When CdBa2TeO6 (space group R-3, #148) is calculated with HSE06, the theoretical bandgap energy is 2.9 eV. In experiments on CdBa2TeO6 (I4/m), the band gap is 3.3 eV (powder, diffuse reflectance).
When Zr2TaN3 (space group Immm) is calculated with revTPSS (remark: doubtful: it includes the strain energy of another functional's geometry), the formation enthalpy is -1.6 eV per atom.
We ran PBEsol on NiP2O6 (space group C2/m, #12) (in the unit cell of NiV2O6) and found that its mean nearest-neighbor separation is 1.617 Å and its mean distance d_avg of the 4 nearest atoms from the P site is 1.647 Å.
When BaSeBr (space group Immm) is calculated with PBEsol, the shear modulus (VRH average) is 5.90 GPa, the isotropic Young's modulus in the Voigt–Reuss–Hill (VRH) scheme is 16.38 GPa, the Poisson's ratio (Hill) is 0.388, the longitudinal sound speed in the polycrystalline material is 2.633 km/s and the transverse sound velocity vt of the polycrystalline aggregate is 1.125 km/s.
We ran PBEsol on Sn3Si5 (space group Cm, #8) and found that its volume is 25 Å³/atom.
We ran PBEsol on AlRuTa (space group I4mm, #107) (in the unit cell of MoRuAl) and found that its ρ0λ within the basal plane is 11.12 10⁻¹⁶ Ω m² and its ρ0λ along c is 13.86 10⁻¹⁶ Ω m².
We ran SevenNet-l3i5 (machine-learned potential) on K2RbLiOI2 (space group I4mm, #107) and found that its formation enthalpy is -1.4 eV per atom.
When CdMg3O4 (space group P-43m, #215) is calculated with WC, the lowest zone-centre optic mode frequency (negative when imaginary) is 133.9 cm-1.